DFT results

Crystal, Symmetry, Case, Method, Remark, Result, lab value
V8Cr, I4/mmm, (110) surface, DFT (r2SCAN), -, surface formation energy 2.53 J m-2, -
(210)-oriented WGe2 surface, Pnma, -, RPBE, -, surface formation energy 1.52 J m-2, -
Sb16Se21S3, P-1, Mn on Sb's site, "the study of a defect (r2SCAN+rVV10, against HSE06's band edges)", -, defect formation energy at mid-gap under the most favorable growth conditions 0.49 eV, -
Y4O4S3, Amm2, -, a search for surface states (r2SCAN), -, "calculated Eg(surface, semilocal) 2.03 eV", -
D8m W5Si3, -, -, DFT (r2SCAN), -, magnetic moment 0.00 μ_B/atom, -
Ba5O4, I4/m, -, DFT (r2SCAN), -, magnetic moment 0.00 μ_B/atom, -
ilmenite NaSbO3, R-3, -, r2SCAN+rVV10, -, atomic volume 12.8 Å³ per atom, volume 12.92 Å³/atom (diffraction)
TbTiO3Br, C2/m, -, hybrid DFT (HSE06), 4f moments left out, magnetic moment 0.00 μ_B/atom, -
InBiO4, I4_1md, -, DFT (r2SCAN), -, compression modulus 152 GPa, -
PtMgGd2O6, P2_1/c, He_i defect, DFT (r2SCAN), -, M_tot(host cell + one He atom) − M_tot(host cell) 0.00 μ_B, -
SrSiO3, P212121, -, DFT (r2SCAN), -, atomic volume 14.2 Å³ per atom, "SrSiO3 (C2/c): volume 14.92 Å³/atom (293 K, diffraction)"
(001)-oriented Ga2Ba3N4 surface, Pnna, -, DFT (r2SCAN), -, surface formation energy 0.71 J m-2, -
HfMnGe, P-62m, (11-21) surface, DFT (r2SCAN), -, adsorption energy of the undissociated H2 molecule with the r²SCAN meta-GGA -0.36 eV, -
CoV2Ti2, I4/mmm, -, DFT (r2SCAN), -, compression modulus 158 GPa, -
SnCdCu2Se2S2, C2, Li_i defect, a hydrogen-like model (on r2SCAN's band mass), a hydrogen-like estimate, EC − ED 0.01 eV; deepest defect level measured from the nearest band edge 0.01 eV, -
(110)-oriented quadruple perovskite Mn4Cu3CeO12 surface, -, -, DFT (r2SCAN), -, r²SCAN ΔE_ads(O) 2.386 eV; OOH adsorption energy (r2SCAN) 2.63 eV; r²SCAN adsorption energy difference ΔE_O − ΔE_OOH -0.25 eV, -
tetragonal Y2Ge2O7, -, "ion: Cu, by: interstitial, directions: 1", "a search for hops corrected in HSE06 (with a learned potential, which alone relaxed some or all structures)", -, HSE06 migration barrier of interstitial Cu along the lowest-energy path 1.297 eV, -
BiCsO2, C2/c, -, hybrid DFT (HSE06), -, formation energy per atom -1.28 eV atom⁻¹, -
Pd3Sb, Pmmn, -, DFT (r2SCAN), -, magnetic moment 0.00 μ_B/atom, -
Cu2VO3(AsO4), Cm, (001) surface, r2SCAN+U, may be polar, surface formation energy 0.73 J m-2, -
(110)-oriented CuBC4N4 surface, P-43m, -, DFT (r2SCAN), -, ionization energy 7.28 eV, -
Sc4Ge3, I-43d, -, r2SCAN+rVV10, -, degree of elongation of the equilibrium particle shape 1; particle flatness (Wulff model) 1; average surface energy of the equilibrium crystal shape 1.64 J m-2; E_f of a 5 nm nanoparticle -0.699 eV atom⁻¹; equilibrium crystal shape (ECS) sphericity Ψ 0.98; proportion of the equilibrium crystal habit covered by {100} faces 15.8 %, -
Mg3N2, Ia-3, Co on Mg's site, the study of a defect in HSE06 (with r2SCAN's lattice and size correction), -, donor ionisation energy EC − ED calculated with HSE06 1.79 eV; HSE06-calculated depth ΔE of the deepest defect level from the closer of Ec and Ev 0.95 eV, -
(110)-oriented Cu5Mg surface, F-43m, -, DFT (r2SCAN), -, surface formation energy 1.43 J m-2, -